{"formula": "Sr2SiO4", "sg": "Fddd", "case": "(001) surface, 16.1 Å film", "xc": "PBEsol+D3(BJ)", "remark": "doubtful: it includes the strain energy of another functional's geometry", "surface energy [J/m²]": 1.01}
{"formula": "ZrTeS4", "case": "Sb substitutional on S (next to 2 Te and 1 Zr) in a sheet, 1 out of 48", "xc": "DFT (r2SCAN)", "cell spin magnetic moment [μB]": 1, "maximum site-projected spin moment [μB]": 0.346}
{"formula": "GaAl3B2P6", "sg": "C2, #5", "case": "As substitutional on P (next to 2 Al and 2 B), 1 out of 18", "xc": "DFT (r2SCAN)", "substitution energy E_sub [eV]": 0.33}
{"formula": "TiNbWAl", "sg": "P4mm, #99", "case": "(110) slab, 9.2 Å thick film", "xc": "hybrid DFT (HSE06)", "electron work function [eV]": 4.72}
{"formula": "W3MoSe3Te5", "sg": "Cm, #8", "case": "Ta substitutional on W (site 2 of 3), 1 out of 6", "xc": "OFR2", "remark": "doubtful: the moment doesn't fit the electron count, so bands are partly filled on this k-mesh", "calculated maximum gap around the Fermi energy [eV]": 0.538, "calculated E_LUMO − E_HOMO [eV]": 0.000}
{"formula": "Ag11CuSn3Sb", "sg": "Pmm2, #25", "case": "neutral vacant Ag site (site 2 of 6), 32-site supercell", "xc": "DFT (PBEsol)", "density of states within about 0.4 eV of the Fermi energy [states/eV per atom]": 0.268}
{"formula": "TaPd2Cu", "sg": "P4/mmm, #123", "case": "(110) slab, 10.0 Å thick film", "xc": "sX-LDA", "density of states within about 0.2 eV of the Fermi energy [states/eV per atom]": 0.472}
{"formula": "Ni3Cu", "sg": "Cmmm, #65", "case": "neutral vacant Cu site, 32-site supercell", "xc": "DFT (PBEsol)", "mean radial shift ⟨Δr⟩ of the defect's first neighbours (negative if inward) [angstrom]": -0.040, "maximum change in position of a host atom [angstrom]": 0.057}
{"formula": "wurtzite BP", "sg": "P6_3mc, #186", "xc": "DFT (r2SCAN)", "calculated maximum gap around the Fermi energy [eV]": 1.192, "calculated E_LUMO − E_HOMO [eV]": 1.192, "experiment": "BP (F-43m): band gap 2.2 eV (powder, optical spectroscopy)"}
{"formula": "HfSTe", "sg": "P3m1, #156", "case": "2D form, 2 layers thick", "xc": "r²SCAN+D3(BJ)", "cleavage energy [J/m²]": 0.35}
{"formula": "stibnite Sb2S3", "sg": "Pnma", "case": "Pd substituting for Sb (5-fold site), 1 in 16", "xc": "r²SCAN+rVV10", "substitution energy E_sub [eV]": 0.99}
{"formula": "CuSnSbSe3", "sg": "P2_1/m, #11", "case": "(001) slab, 8.7 Å thick film", "xc": "HISS", "conduction band minimum below the vacuum level [eV]": 3.90}
{"formula": "Ta2Cu", "sg": "Fmmm, #69", "xc": "DFT (r2SCAN)", "cell parameter a [angstrom]": 3.582, "length of lattice vector b [angstrom]": 4.241, "cell parameter along the c axis [angstrom]": 12.64, "ρ [g/cm3]": 14.71, "⟨d_NN⟩ [angstrom]": 2.698, "average distance d_avg from Ta to the 14 nearest atoms [angstrom]": 2.969}
{"formula": "Li2BaMnV2O8", "sg": "P-3, #147", "case": "neutral Li interstitial, 42-site supercell", "xc": "DFT (PBEsol)", "cell spin magnetic moment [μB]": 14, "maximum site-projected spin moment [μB]": 3.952}
{"formula": "Ba3ScAlO6", "sg": "Cmcm, #63", "xc": "DFT (r2SCAN)", "ρ [g/cm3]": 5.574, "⟨d_NN⟩ [angstrom]": 2.133, "cell parameter a [angstrom]": 5.665, "length of lattice vector b [angstrom]": 21.53, "cell parameter along the c axis [angstrom]": 5.665, "average distance d_avg from Al to the 5 nearest atoms [angstrom]": 1.912}
{"formula": "Hg2NbF6", "sg": "P-31m, #162", "case": "(10-10) slab, 4.3 Å thick film", "xc": "hybrid DFT (HSE06)", "remark": "doubtful: it includes the strain energy of another functional's geometry", "surface energy [J/m²]": 0.21}
{"formula": "InS", "sg": "Pnnm, #58", "xc": "DFT-LDA", "calculated maximum gap around the Fermi energy [eV]": 1.276, "calculated E_LUMO − E_HOMO [eV]": 1.276, "experiment": "band gap 1.9 eV (single crystal, 300 K, optical measurements)"}
{"formula": "Y2Au2Bi", "sg": "P4/mbm, #127", "xc": "DFT (r2SCAN)", "cell parameter a [angstrom]": 7.907, "cell parameter along the c axis [angstrom]": 3.916, "ρ [g/cm3]": 10.59, "⟨d_NN⟩ [angstrom]": 2.957, "closest atom–atom distance [angstrom]": 2.808}
{"formula": "VMn2As", "sg": "Fm-3m, #225", "case": "(110) slab, 8.0 Å thick film", "xc": "PET-OMat-S (machine-learned potential)", "surface energy [J/m²]": 1.72}
{"formula": "TiRuO3", "sg": "P2_1/m, #11", "case": "(100) slab, 10.4 Å thick film", "xc": "hybrid DFT (HSE06)", "calculated E_g (direct) [eV]": 0.289}
{"formula": "AgCu2", "sg": "Cm, #8", "xc": "hybrid DFT (HSE06)", "density of states within about 0.4 eV of the Fermi energy [states/eV per atom]": 0.235}
{"formula": "Co2Ni4Al9", "sg": "R3, #146", "xc": "DFT (PBEsol)", "formation energy per atom [eV per atom]": -0.58}
{"formula": "β-InSe", "sg": "P63/mmc", "case": "C substituting for In, 1 in 16", "xc": "r²SCAN+D3(BJ)", "substitution energy E_sub [eV]": 5.54}
{"formula": "BaSr2Ag3O6", "sg": "C2/m, #12", "xc": "hybrid DFT (HSE06)", "cell volume per atom [Å³/atom]": 15.5}